According to GW (G₀W₀@PBE), rock salt sodium bromide [Fm-3m, #225] (+2% uniaxial strain parallel to [001]) has a computed smallest direct gap of 6.380 eV. In the lab, unstrained NaBr (NaCl structure, Fm-3m) shows a band gap of 7.5 eV (approximate value).

According to DFT-r2SCAN, barium dioxide [Pnma, #62] has a volume of 16.6 Å³ per atom. When BaO2 (I4/mmm) is measured, the volume is 16.52 Å³/atom (diffraction).

At the PET-MAD-S 1.6 (machine-learned potential) level, Cd6Hg2MgZnTe10 [Pm] (-2% biaxial strain in the (001) plane) shows a volume of 33.6 Å³ per atom.

According to DFT-r2SCAN, osbornite (titanium(III) nitride) (-1.5% isotropic strain within the (001) plane) has a density of states within about 0.2 eV of the Fermi level of 0.398 states/eV per atom, a mean Fermi velocity of 7.417 10⁵ m/s, an energy relative to the unstrained cell of 9.694 meV/atom and a mean in-plane stress, positive in tension of -11.21 GPa.

According to DFT-PBE, Sc6GaN7 [Immm] has a volume of 11.3 Å³ per atom.

At the MS2 level, Ta3W5 [Pmmm] shows a volume of 16.1 Å³ per atom.

At the MACE-MPA-0 (machine-learned potential) level, Li4Hf2SiGeO10 [P-4m2, #115] shows a volume of 11.4 Å³ per atom.

According to revTPSS, Cd4Mn2S3Se3 [P3m1] (remark: doubtful: it includes the strain energy of another functional's geometry) has a formation energy of -0.52 eV per atom.

At the DFT (LDA) level, FeCo [Pm-3m, #221] (lattice parameters set to TiCo values) shows a net magnetic moment of 2.26 μB per atom. Experimentally, unstrained FeCo (Pm-3m) has a saturation moment per atom of 2.5 μB (0 K).

At the r2SCAN+rVV10 level, Mn2SbCl [P3m1, #156] (remark: doubtful: the cell's symmetry or starting geometry may have kept it from a lower structure) shows a density of states within about 0.2 eV of the Fermi level of 0.262 states/eV per atom, a mean Fermi velocity of 2.969 10⁵ m/s, a spin polarisation near the Fermi level of -36.14 % and a largest spin moment on one atom of 4.485 μB.

According to DFT-r2SCAN, rock salt lanthanum mononitride [Fm-3m, #225] (sheared by +1.5% between the [110] and [001] axes) has a mean distance to the nearest neighbour of 2.650 Å, a shortest distance from N to its first shell of neighbours of 2.650 Å and a longest distance from N to its first shell of neighbours of 2.650 Å.

According to HSEsol, orthorhombic perovskite barium metatitanate has a computed smallest direct gap of 4.354 eV. Experimentally, BaTiO3 (tetragonal, P4mm) has a smallest direct gap of 3.05 eV (single crystal, 298 K, from k^2 extrapolation, optical absorption edge).

According to DFT-PBEsol, aluminium antimonide [Pa-3, #205] (remark: without LO-TO splitting) has a highest zone-center phonon frequency of 297 cm⁻¹. In experiments on AlSb (F-43m), the highest zone-centre phonon is 319 cm⁻¹ (infrared reststrahlen reflectivity).

According to MACE-MPA-0+D3(BJ) (machine-learned potential), Cd4HgSe5 [P63mc, #186] (remark: without LO-TO splitting) has a highest zone-center phonon frequency of 189 cm⁻¹.

According to TPSS, AuTaN2 [R-3m, #166] (remark: doubtful: it includes the strain energy of another functional's geometry) has a formation energy of -0.38 eV per atom.

At the DFT-PBE level, SnSiC2 [P3m1, #156] (P3m1-type order, 38% pairs of dissimilar atoms) shows a formation energy of 0.41 eV per atom.